[r2SCAN meta-GGA] Hf4 N4 Ti1 (#87): heat of formation = -1.71 eV atom⁻¹
[r2SCAN+rVV10] Nb1 Se1 Te1 (#11): heat of formation = -0.73 eV atom⁻¹
[HSE06 hybrid DFT] rock-salt YN (Fm-3m): calculated direct band gap = 1.54 eV, mass per unit volume = 5.87 g/cm³, decomposition energy ΔEd (compound minus competing phases) = -306 meV per atom; vs experimental value: smallest direct gap 1.45 eV (powder, optical absorption edge), density 5.9 g/cm³
[the RPA on parting layers (on PBEsol's orbitals, with r2SCAN+rVV10's spacing and relaxation)] As1 O3 Tl1 (#148): exfoliation energy in the random phase approximation = 6.5 meV/Å²
[r2SCAN meta-GGA] Fe1 Pt5 (#65): bulk modulus = 253 GPa
[r2SCAN meta-GGA] Nb5 Ru1 (100) (#65): surface energy σ = 2.41 J/m2
[GGA-PBEsol] Ge1 Hf48 Mg15 N16 (#42): heat of formation = -0.75 eV atom⁻¹
[the study of adsorption in BEEF-vdW (on RPBE's structures)] B2 Mo2 Ru1 (101) (#128), slab: large: BEEF-vdW error estimate for E_ads(H) = 0.06 eV
[r2SCAN meta-GGA] ordered Mg0.5Cd0.5O (#166), interstitial As atom: single-atom arsenic binding energy in the host = -6.70 eV, lattice volume expansion due to a single arsenic interstitial = 34.5 Å³, change in total magnetic moment of the cell on adding one As atom = 1 μB
[r2SCAN meta-GGA] Al4 Fe7 Ga1 (#164): mass per unit volume = 6.27 g/cm³, decomposition energy ΔEd (compound minus competing phases) = 48 meV per atom, atomization energy per atom = 4.33 eV atom⁻¹, density of states at the Fermi level = 0.66 per eV per atom
[HSE06 hybrid DFT] ordered Hg0.75Zn0.25Te (#121): calculated direct band gap = 0.47 eV, bandgap calculated with spin–orbit coupling (SOC) = 0.16 eV
[r2SCAN meta-GGA] As1 Pd1 Zr1 (#59): heat of formation = -1.00 eV atom⁻¹
[the study of doping limits (r2SCAN+rVV10, against HSE06's band edges)] TbBiO2Cl2 (P4/nmm): Fermi-level limit for hole doping, measured upward from the top of the valence band = 0.53 eV, CBM energy minus n-type Fermi-level pinning energy = 0.73 eV
[r2SCAN meta-GGA] Fe1 Si2 (#64): r2SCAN-calculated ε_inf = 21.00; vs experimental value: electronic permittivity 23 (β)
[r2SCAN+rVV10] In3TeSe3 (R-3): mass per unit volume = 5.69 g/cm³, decomposition energy ΔEd (compound minus competing phases) = 109 meV per atom, atomization energy per atom = 3.15 eV atom⁻¹, density of states at the Fermi level = 0.20 per eV per atom
[r2SCAN+rVV10] K2Pd3Te4 (Fmmm): heat of formation = -0.68 eV atom⁻¹
[r2SCAN meta-GGA] Co3 Sc1 Ti2 (110) (#123): surface energy σ = 2.15 J/m2
[r2SCAN+rVV10] Ga4 K2 O7 (#162): average volume per atom = 11.8 Å3/atom
[DFT-LDA] Al2 Pd5 Si1 (#55): magnetic moment per atom = 0.00 μB per atom
[a search for surface states (r2SCAN+rVV10)] SrSnS3 (Pnma) (remark: may differ on a face or cut of like energy): surface band gap (semilocal DFT) = 0.75 eV
[r2SCAN meta-GGA] Ca8 Na1 O50 Si10 Sm1 Ti10 (01-2) (#1): surface energy σ = 1.42 J/m2
[r2SCAN, against HSE06's band edges] ordered Hf0.25Ti0.75O2 (#13), In incorporated on the Ti sublattice: donor level below the CBM = 3.85 eV, EA − EV = 0.59 eV, distance of the deepest charge transition level from the closer band edge = 0.59 eV
[r2SCAN meta-GGA] Ca1 Pb1 Te2 (#166): splitting between the top two valence bands at the VBM = 0.67 eV
[r2SCAN meta-GGA] CrTi15N8 (Imm2): mass per unit volume = 5.02 g/cm³, decomposition energy ΔEd (compound minus competing phases) = 56 meV per atom, atomization energy per atom = 6.06 eV atom⁻¹, density of states at the Fermi level = 0.46 per eV per atom